First-principles data

| crystal | symmetry | case | functional | remark | result | measured |
|---|---|---|---|---|---|---|
| RhMn3Ti4 | No. 123 | - | DFT-LDA | doubtful: it includes the strain energy of another functional's geometry | E_form -0.45 eV per atom | - |
| Al3PtFe2 | No. 123 | +1% [100] uniaxial strain | PBEsol+DMFT | - | calculated Eg 0.00 eV | - |
| α-ditantalum carbide | No. 164 | - | AM05 | - | average DOS within approximately ±0.2 eV of the Fermi level 0.245 states/eV per atom | - |
| Pd2Nb5 | No. 139 | - | r²SCAN | - | incompressibility 186 GPa | - |
| ZrAl2PbO6 | No. 123 | - | GGA-PBEsol | - | E_form -2.56 eV per atom | - |
| ScSbSe3 | P21/m | - | HSE06+D3 | - | d_min(Sc–first shell) 2.698 Å; longest Sc–X distance (X = first-shell neighbor) 2.813 Å | - |
| Cr5Ge3C | P63/mcm | -2.4% uniaxial strain along [0001] | GGA-PBEsol | - | unit-cell parameter a 7.048 Å; c-axis lattice parameter 4.789 Å; density 7.896 g/cm3; mean nearest-neighbour distance 2.231 Å; d_min(C–first shell) 1.979 Å; longest C–X distance (X = first-shell neighbor) 1.979 Å | - |
| elemental chlorine | No. 12 | - | rev-vdW-DF2 | - | calculated minimum direct energy gap 1.832 eV | - |
| Au2K3Br5 | No. 139 | - | r²SCAN | doubtful: the gap is so narrow that the bands may be inverted | conduction-band effective mass 0.32 m0 | - |
| ordered HfVS0.5Se3.5 | No. 156 | - | rev-vdW-DF2 | doubtful: the cell isn't fully relaxed | E_form -0.91 eV per atom | - |
| Mg2GeO4 | P-3m1 | - | SCAN | - | directionally averaged hole effective mass (harmonic mean) 6.322 m0 | - |
| Ni2PdSn4 | R-3m | - | PET-OMat-S (machine-learned potential) | - | G_Hill 37.86 GPa; E_VRH 100.4 GPa; C11 137.8 GPa; C12 83.71 GPa; C13 66.83 GPa; C33 154.5 GPa | - |
| Ge3Sn4C5 | No. 156 | - | r²SCAN | - | density 6.355 g/cm3; mean nearest-neighbour distance 2.079 Å; unit-cell parameter a 3.172 Å; c-axis lattice parameter 22.57 Å; average distance from the Sn site to its first coordination shell 2.538 Å | - |
| ScCuSe2 | No. 156 | - | RPA@r2SCAN | doubtful: it includes the strain energy of another functional's geometry | E_form -1.28 eV per atom | - |
| iridium(IV) fluoride | No. 43 | - | r²SCAN | - | longest Ir–X distance (X = first-shell neighbor) 2.020 Å | - |
| Sn2MgS2Se | No. 107 | - | DFT-LDA | doubtful: it includes the strain energy of another functional's geometry | E_form -0.81 eV per atom | - |
| LiB3S5 | No. 1 | - | PET-OMat-S (machine-learned potential) | - | lowest optical phonon frequency at Γ (imaginary shown as negative) 102.7 1/cm | - |
| ordered In0.2Al0.8As0.2Sb0.8 | No. 82 | pressurized to 1 GPa | HSE | - | incompressibility 61 GPa | - |
| Hf3Te4 | C2/m | at 4.5 GPa | r²SCAN | - | average volume per atom 25.1 Å³/atom | - |
| Cs3Cl2Br | No. 187 | +0.8% [0001] uniaxial strain | DFT-LDA | doubtful | directionally averaged hole effective mass (harmonic mean) 3.400 m0 | - |
| zircon gadolinium orthovanadate | - | +0.5% [110] uniaxial strain | HSE | - | largest local spin magnetic moment μ_spin 6.844 μ_B | - |
| C8H6N2O2S4 | No. 2 | - | rVV10 | - | average volume per atom 12.2 Å³/atom | volume = 12.81 Å³/atom (298 K, diffraction) |
| Zn2Ni4Hf3 | No. 12 | - | mBEEF | doubtful: it includes the strain energy of another functional's geometry | E_form -0.41 eV per atom | - |
| Cu2HgGeS4 | Ama2 | - | GGA-PBEsol | - | average DOS within approximately ±0.4 eV of the Fermi level 0.336 states/eV per atom; energy per atom referenced to the I-42m atomic arrangement 88.11 meV/atom | - |